Simulation summary

Al₄BaO₇ [C2/c]
functional: r²SCAN
E_form: -3.31 eV atom⁻¹

β-tantalum hemihydride
functional: r2SCAN, from the Fermi surface
average Drude plasma frequency: 5.95 eV

HgMg₂Te₃ [Cc]
functional: Slack's formula on r2SCAN+rVV10's elastic constants
lattice thermal conductivity at 300 K from the Slack model: 0.603 W/m·K

Ag₂Si₂Sr [I4/mmm], (110) facet
functional: r²SCAN
work function: 3.66 eV

Au₄PdSr [P6̄m2]
functional: r2SCAN, from the Fermi surface
average Drude plasma frequency: 4.99 eV

MnO₃Zn [R3̄]
functional: HSE06 with independent particles
HSE06 Abbe number: 14.3
ε∞ (HSE06-IPA): 5.42
HSE06 absorption coefficient at 248 nm: 64.80 per μm

antifluorite dimagnesium germanide [Fm3̄m]
functional: HSE06
static dielectric constant ε0: 20.8
experimental value: static permittivity 21.7

FeGa₂Hf₆ [P6̄2m]
functional: r2SCAN, from the optical spectrum
Drude plasma energy ħω_p: 3.22 eV

BiO₈P₂Y [I4̄m2]
functional: Boltzmann equation in r2SCAN
r2SCAN BTE coherent share of κ_lat at 300 K: 3.58 %
anisotropy factor κ_lat(max)/κ_lat(min) at T = 300 K from the BTE with the r2SCAN meta-GGA: 1.54
lattice contribution to the thermal conductivity along the least conducting axis at 300 K, calculated by solving the BTE with the r²SCAN functional: 6.03 W/m·K
mean ratio of phonon line width to phonon frequency at 300 K (DFT-BTE, r2SCAN): 1.35 %
average lattice thermal conductivity at 300 K from the Boltzmann transport equation with r2SCAN: 7.11 W/m·K
direction-averaged κL (r2SCAN, 300 K, 20 nm grains): 3.13 W/m·K

Ca₂IrO₆Rh [C2/m]
functional: time-dependent r2SCAN
main EELS peak energy (TDDFT): 37.1 eV

ordered Cd₀.₁₂₅Zn₀.₈₇₅O [P3m1]
functional: HSE06
bandgap calculated with spin–orbit coupling (SOC): 2.21 eV
theoretical density: 5.83 g/cc
energy relative to competing phases: 16 meV atom⁻¹

AgGaTe₃Zn [Cm]
functional: r2SCAN+rVV10
bulk modulus B: 50 GPa

Fe3RhAs8 [P2/m]
functional: r²SCAN
magnetic moment: 0.03 μ_B/atom

Al₄FeSi [I4/mcm], (100) facet, spin polarization neglected
functional: r²SCAN
work function: 4.31 eV

Freon 116 (C₂F₆) [C2/m], (021) facet
functional: r2SCAN+rVV10
specific surface energy: 0.10 J m⁻²

CNTa₄ [C2/m]
functional: r²SCAN
E_form: -0.81 eV atom⁻¹

As₂La₃Te [C2/m], (101̄) facet
functional: r²SCAN
specific surface energy: 0.58 J m⁻²

IO₉SmV₂ [Pbcm]
functional: r²SCAN
average volume per atom: 13.8 Å³/atom
experimental value: volume 13.73 Å³/atom (100 K, diffraction)

As₂Be [I4₁22]
functional: r²SCAN
theoretical density: 4.85 g/cc
energy relative to competing phases: 256 meV atom⁻¹
crystal binding energy relative to isolated atoms: 3.16 eV atom⁻¹

Er₂O₂Te [C2/c], temperature: 300
functional: Boltzmann equation in r2SCAN
r²SCAN-calculated mean κph at 300 K: 6.01 W/m·K
lattice contribution to the thermal conductivity along the least conducting axis at 300 K, calculated by solving the BTE with the r²SCAN functional: 2.59 W/m·K
anisotropy factor κ_lat(max)/κ_lat(min) at T = 300 K from the BTE with the r2SCAN meta-GGA: 3.18
mean ratio of phonon line width to phonon frequency at 300 K (DFT-BTE, r2SCAN): 1.31 %
r2SCAN BTE coherent share of κ_lat at 300 K: 3.76 %

Mg₅O₆V [C2/m]
functional: r2SCAN+U, with HSE06's ε∞
highest phonon frequency at Γ with the non-analytical term correction: 707 cm^-1
dielectric factor 1/ε∞ − 1/ε0 in the Fröhlich coupling: 0.203

Cr₂NiS₄ [C2/m]
functional: r²SCAN
E_form: -0.90 eV atom⁻¹

LiSbSr [Pnma]
functional: r2SCAN+rVV10
theoretical density: 4.41 g/cc
energy relative to competing phases: -86 meV atom⁻¹
crystal binding energy relative to isolated atoms: 3.25 eV atom⁻¹

SrFeTeO6 [C2]
functional: r2SCAN+U
computed direct gap Eg^dir: 0.59 eV
bandgap calculated with spin–orbit coupling (SOC): 0.49 eV